compound, symmetry, case, method, result, measured
marcasite-type ruthenium diphosphide, "Pnnm, orthorhombic", -, PET-OMat-S (machine-learned potential), volume 14.7 Å3/atom, volume 14.42 Å³/atom (diffraction)
rutile rhodium(IV) oxide, -, -, PBEsol, volume 10.3 Å3/atom, -
orthorhombic NiPdGeSi(010), "Pmc2₁, orthorhombic", 12.1 Å film, PBEsol, computed band gap Eg 0.00 eV, -
Bi4Se3Te3, C2/m, -, PET-MAD-S 1.6+D3(BJ) (machine-learned potential), volume 31.8 Å3/atom, -